{"compound": "1T-titanium diselenide", "system": "free-standing 2D crystal, number of layers: 1", "method": "r2SCAN+D3(BJ)", "mean nearest-neighbour (NN) spacing [angstrom]": 2.550, "vertical height h between the lowest and highest atoms [angstrom]": 3.054, "a-axis length [angstrom]": 3.538}
{"compound": "NaTl-type GaLi", "system": "neutral antisite Ga on the Li sublattice, Li-rich limit, 32-atom supercell", "method": "rev-vdW-DF2", "remark": "doubtful: it includes the strain energy of another functional's geometry", "defect formation energy [eV]": 1.94}
{"compound": "zinc-blende gallium bismuthide", "system": "(110) surface plane, 8.9 Å thick layer", "method": "DFT-PBEsol", "mean nearest-neighbour (NN) spacing [angstrom]": 2.730, "film thickness (nucleus to nucleus) [angstrom]": 7.337, "minimum nearest-neighbour distance [angstrom]": 2.720}
{"compound": "Mo2GaC MAX phase", "space_group": "P63/mmc", "method": "DFT (r2SCAN)", "a-axis length [angstrom]": 3.063, "length of lattice vector c [angstrom]": 13.07, "measured": "a = 3.01, c = 13.18 Å (powder)"}
{"compound": "KF", "space_group": "Fm-3m", "method": "PET-MAD-S 1.6+D3(BJ) (machine-learned potential)", "volume per atom [Å³/atom]": 18.5, "measured": "volume 19.11 Å³/atom (diffraction)"}
{"compound": "S3SeZr2", "space_group": "P3m1", "method": "PBE+D3(BJ)", "a-axis length [angstrom]": 3.665, "length of lattice vector c [angstrom]": 11.75}
{"compound": "AuPdSn2", "space_group": "P-3m1", "method": "WC", "electronic density of states near the Fermi level (within about 0.2 eV) [states/eV per atom]": 0.382, "average Fermi velocity [10⁵ m/s]": 8.859}
{"compound": "GeMgO2", "space_group": "Pm", "method": "DFT-PBEsol", "formation energy per atom [eV per atom]": -1.80}